LDA predicts that AgCo2Sn (F-43m) has a net magnetic moment of 0.7 μB/atom.
PBE+U predicts that LiScMn2O4 (P4/nmm) has a net magnetic moment of 0.0 μB/atom.
LDA gives Ni9Pt2Fe (P4/mmm) (+2% uniaxial strain along [001]) a net magnetic moment of 0.7 μB/atom.
r²SCAN predicts that CaCr4S8 (R-3m) (spins ferromagnetic) has a net magnetic moment of 0.8 μB/atom.
PW91 predicts that fluorite-type chromium dioxide (Fm-3m) has a net magnetic moment of 0.7 μB/atom. When CrO2 (tetragonal, P42/mnm) is measured, the saturation moment per atom is 0.667 μB (low temperature).
AM05 predicts that manganese mononitride (P6_3mc) has a net magnetic moment of 0.6 μB/atom.
PBE gives Al3CdNi12 (P4/mmm) a net magnetic moment of 0.2 μB/atom.
PBE+U predicts that NaLi3Mn2F12 (P-3) has a net magnetic moment of 0.3 μB/atom.
LDA gives CoFe3B2 (Fmm2) (+1.6% biaxial strain in the (010) plane) a net magnetic moment of 0.9 μB/atom.
LDA gives FeSrO2 (P4/mmm) (spins ferromagnetic) a net magnetic moment of 0.6 μB/atom.
r²SCAN predicts that TaRuAgCo (Pmmm) has a net magnetic moment of 0.2 μB/atom.
PBEsol gives Al2ScRuO6 (R3) a net magnetic moment of 0.1 μB/atom.
PBEsol predicts that FeNa2O3 (Cmc2_1) has a net magnetic moment of 0.0 μB/atom.
PBEsol gives FeNi (P-6m2) (+4.5% shear strain between [1-100] and [0001]) a net magnetic moment of 1.5 μB/atom. As measured, unstrained Fe0.5Ni0.5 (alloy, Fm-3m) has a saturation moment per atom of 1.65 μB (magnetisation).
r²SCAN gives RuNa2O3 (C2/m) a net magnetic moment of 0.3 μB/atom.
LDA gives ZnFe6Si (P2/m) a net magnetic moment of 1.6 μB/atom.